Calculated properties

Compound	Symmetry	System	Method	Remark	Result	measured
ZrTiN2	R-3m	+2% isotropic strain within the (0001) plane	PET-OMat-S (machine-learned potential)	-	energy relative to the unstrained structure 10.94 meV/atom; mean in-plane stress σ_∥ (positive = tensile) 8.011 GPa	-
Li2PtC2	P-3m1	-	SevenNet-0 (machine-learned potential)	-	cell volume per atom 14 Å³/atom	-
KAgWCl6	F-43m	-	SevenNet-0 (machine-learned potential)	-	formation energy from the elements -1.1 eV/atom	-
Si2GeSn	Pmm2	-2.4% isotropic strain within the (001) plane	GGA-PBEsol	-	energy relative to the unstrained structure 11.00 meV/atom; mean in-plane stress σ_∥ (positive = tensile) -3.028 GPa	-
α-cobalt metal	-	-	GGA-PBE	-	electronic DOS in a window of about ±0.2 eV centered on the Fermi energy 0.894 states/eV per atom; spin polarization around the Fermi energy -65.74 %; largest on-site spin moment 1.591 μ_B	ordered moment 1.71 μB (powder, for Co)
Ni3GeSi2	P2_1/m	-	PET-OMat-S (machine-learned potential)	-	cell volume per atom 12 Å³/atom	-
MgZnO2	P3m1	+3% biaxial strain in the (0001) plane	HSE06@PBE	-	calculated direct band gap 3.001 eV	MgZnO2 (alloy, P63mc): band gap 4.5 eV (film)
elemental selenium	P3_121	-2% isotropic strain within the (0001) plane	DFT-LDA	-	cell volume per atom 22 Å³/atom	unstrained Se (P3221): volume 27.10 Å³/atom (diffraction)
WMoSTe3	Pmc2_1	+1% isotropic strain within the (001) plane	HSE06@PBE	doubtful: the step to a band edge, which was taken from another method's bands, may not hold here	calculated direct band gap 1.251 eV	-
InAlSb2	R3m	ε_biax = +1.5% in the (0001) plane, all other strains zero	GGA-PBEsol	-	energy relative to the unstrained structure 4.999 meV/atom; mean in-plane stress σ_∥ (positive = tensile) 1.625 GPa	-
AlGe2TaO6	Fm-3m	pressurized to 2 GPa	PBE0@PBE	-	calculated band gap 3.8 eV	-
TaNb3N4	R-3m	-	DFT-LDA	-	calculated band gap 0.0 eV	-
θ-tantalum(III) nitride	P-6m2	+2.4% isotropic strain within the (0001) plane	WC+SOC	-	N(E_F) 0.023 states/eV per atom	-
TlPb	R-3m	-	GGA-PBE	-	compression modulus 34 GPa	-
WFe2Al	Fm-3m	at the lattice parameters of NbFe2Al	GGA-PBE	-	magnetization M 0.2 μ_B/atom	-
Li2ZrMoO6	R3	pressurized to 5 GPa	GGA-PBE	-	dilatation ΔV/V -4.432 %	-